Crystal & Symmetry & System & Theory & Remark & Result & lab value \\
\hline
Y7CoI12 & R-3 & neutral I vacancy (site 1 of 2), 40-atom cell & r²SCANh & doubtful & theoretical maximum gap around the Fermi energy 0.659 eV; theoretical HOMO-LUMO gap 0.659 eV & - \\
half-Heusler NbCoGe & - & - & r²SCAN+rVV10 & - & theoretical direct band gap 1.722 eV & - \\
TaPt2 & I4/mmm & (110) surface, 11.9 Å film & HSE03+SOC & doubtful: it includes the strain energy of another functional's geometry & surface energy 1.97 J/m2 & - \\
Ge3AsP2 & C2/m & atomically thin sheet, 1 layer & LDA & - & conduction-band effective mass 0.25 m₀ & - \\
PtS2 & P63mc & sheet, 1 layer & sX-LDA & - & CBM depth below vacuum 4.84 eV & - \\
Au6Sn3Bi(100) surface & Cmc2_1 & 9.3 Å film & LDA & - & density of states N(E) averaged over approximately EF ± 0.2 eV 0.339 states/eV per atom & - \\
Ga3P2As(010) surface & Cc & 17.5 Å film & TASK & - & IP 5.42 eV & - \\
Sn2Nb2O7 & C2/m & Ga substituting for Sn, 25% Ga & LDA & doubtful & theoretical maximum gap around the Fermi energy 0.641 eV & undoped Sn2Nb2O7 (pyrochlore, cubic, Fd-3m): band gap 2.22 eV (powder, UV-vis diffuse reflectance) \\